DFT results

We ran LDA on Pb₂Si₃C₃Sn₂ [R3m] (remark: doubtful: it includes the strain energy of another functional's geometry) and found that its heat of formation is 0.45 eV atom⁻¹.
When rutile-type manganese difluoride (+3.6% (001) biaxial strain) is calculated with LDA+U (remark: not the ground state), the lowest zone-centre optic mode frequency (negative when imaginary) is 76.62 cm⁻¹.
When NiCu [Cmmm] is calculated with GGA-PBEsol (remark: doubtful), the electronic DOS in a window of about ±0.2 eV centered on the Fermi energy is 0.863 states/eV per atom.
When PbSe (Fm-3m) is measured, the volume is 28.45 Å³/atom (120 K, diffraction). When lead(II) selenide [Cmcm] is calculated with rev-vdW-DF2, the volume is 28.7 Å3/atom.
We ran r²SCAN on Ni₅CdO₈ [P1] and found that its magnetization M is 0.14 μB/atom.
We ran optB88-vdW on ZrPtS₄ [C2/m] (under uniaxial strain of -1.6% in the [001] direction) and found that its calculated energy gap is 0.39 eV.
When ordered Ta₀.₅Nb₀.₅InSe₂ [P6̄m2] (external pressure of 4.5 GPa) is calculated with GGA-PBEsol, the calculated energy gap is 0.00 eV.
When ZnSc₂O₄ [Fd3̄m] (-2% (001) biaxial strain) is calculated with rigid-ion Morse (force field), the volume is 11.6 Å3/atom.
When PtCu [P3m1] (+1.5% (0001) biaxial strain) is calculated with RPBE, the electronic DOS in a window of about ±0.2 eV centered on the Fermi energy is 0.584 states/eV per atom.
We ran PBE+D3(BJ) on ordered MoSe₁.₅Te₀.₅ [P3m1] (-3% (0001) biaxial strain) and found that its relative change in the (0001) interplanar spacing is 1.321 %.
When La2Co3 [Cmce] (+2% biaxial strain in the (001) plane) is calculated with GGA-PBEsol, the electronic DOS in a window of about ±0.2 eV centered on the Fermi energy is 0.973 states/eV per atom, the degree of spin polarisation around E_F is -31.32 %, the elastic strain energy is 1.349 meV/atom and the avg. in-plane stress (+ = tension) is 0.623 GPa.
We ran GFN1-xTB (tight binding) on AlB₃N₄ [Imm2] (external pressure of 1 GPa) (remark: doubtful: it relaxed to a cell whose proportions differ from the given one's by over 8%) and found that its CBM effective mass is 1.33 m₀.
We ran SevenNet-0 (machine-learned potential) on Ba₂PdHgO₄ [P4/mmm] and found that its lowest zone-centre optic mode frequency (negative when imaginary) is 15.70 cm⁻¹.
We ran r²SCAN on TiZn2 [I4/mmm] and found that its electronic DOS in a window of about ±0.4 eV centered on the Fermi energy is 0.618 states/eV per atom.
When LiScZr₂O₆ [C2/m] is calculated with LDA, the CBM effective mass is 2.32 m₀.
We ran GGA-PBE on Sn₅Si₆ [C2/c] (external pressure of 6 GPa) and found that its electronic DOS in a window of about ±0.4 eV centered on the Fermi energy is 0.448 states/eV per atom.